Computed values

Mo (Im-3m), at 10 GPa by LDA → volume 15 Å3/atom [experimental value: Mo (Im-3m) at ambient pressure: volume 15.58 Å³/atom (diffraction)]
sphalerite zinc telluride by PBE+SOC → volume 30 Å3/atom [experimental value: volume 28.08 Å³/atom (diffraction)]
ilmenite-type MgGeO3 (R-3), at 12 GPa by GGA-PBEsol → elastic-constant Debye temperature T$_{D}$ 742.7 K
zinc-blende indium(III) phosphide, at 8 GPa by PBEsol+D3(BJ) → volume 23 Å3/atom [experimental value: InP (F-43m) at ambient pressure: volume 25.41 Å³/atom (diffraction)]
TiPd$_{2}$Sn (Fm$\bar{3}$m), on the lattice of TiNi2Sn by r²SCAN → computed band-gap energy 0.0 eV
Sr2ZnN2 (I4/mmm), +1.5% biaxial strain in the (001) plane by vdW-DF-C09 → electron effective mass m* 0.32 m0
zinc silicon nitride (R$\bar{3}$m), +2% biaxial strain in the (11-20) plane by GGA-PBEsol → length of lattice vector c 15.18 Å, theoretical density 5.728 g/cm3, mean nearest-neighbor separation 1.991 Å, minimum first-shell coordination distance d$_{min}$ of N 1.913 Å, distance from N to its farthest first-shell neighbor 1.958 Å, relative change in the (11$\bar{2}$0) interplanar spacing -0.798 %
L12 LaSn3 (Pm-3m), on the lattice of LaPb3 by GGA-PBEsol → DOS within ~0.2 eV of E$_{F}$ 0.646 states/eV per atom
lithium hexafluoroarsenate (R$\bar{3}$) by GGA-PBEsol → theoretical density 3.400 g/cm3, mean nearest-neighbor separation 1.793 Å, length of lattice vector c 13.14 Å, average nearest-neighbor distance at the 6-coordinate As site 1.759 Å [experimental value: a = 5.016, c = 13.028 Å (powder XRD)]
rutile-type iridium dioxide by r²SCAN → DOS within ~0.2 eV of E$_{F}$ 0.478 states/eV per atom, direction-averaged Drude plasma frequency 3.905 eV, ab-plane unscreened plasma frequency 4.229 eV, c-axis Drude plasma frequency 3.157 eV, orientation-averaged ρλ product 12.04 10⁻¹⁶ Ω m², basal-plane resistivity scaling figure of merit (ρ$_{0λ}$) 10.69 10⁻¹⁶ Ω m²
B1 scandium monosulfide, +3% biaxial strain in the (111) plane, other dimensions held by PET-MAD-S 1.6 (machine-learned potential) → E$_{strained}$ − E$_{unstrained}$ 21.87 meV atom⁻¹, average in-plane stress (tensile positive) 6.171 GPa
Zn$_{2}$SO (P$\bar{4}$m2) by PET-OMAD-S (machine-learned potential) (remark: doubtful: the cell and its end members may not have kept one structure) → enthalpy of mixing ΔH$_{mix}$ from the F$\bar{4}$3m end members ZnS and ZnO 90.54 meV atom⁻¹
antifluorite sodium sulphide (Fm$\bar{3}$m), at 2 GPa by PET-MAD-S 1.6 (machine-learned potential) → volume 22 Å3/atom [experimental value: Na2S (Fm-3m) at ambient pressure: volume 23.39 Å³/atom (diffraction)]
cubic diamond (carbon), -0.8% biaxial strain in the (001) plane by PBE0 → computed smallest direct gap 7.711 eV [experimental value: unstrained C (diamond, Fd-3m): smallest direct gap 7.3 eV (298 K)]
MgZnSe2 (P-4m2) by GGA-PBEsol → theoretical density 4.240 g/cm3, mean nearest-neighbor separation 2.483 Å, unit cell dimension a 4.081 Å, length of lattice vector c 5.823 Å, average nearest-neighbor distance at the 4-coordinate Zn site 2.459 Å
cubic antiperovskite Sr$_{3}$NSb, at 1 GPa by rev-vdW-DF2 → volume 28 Å3/atom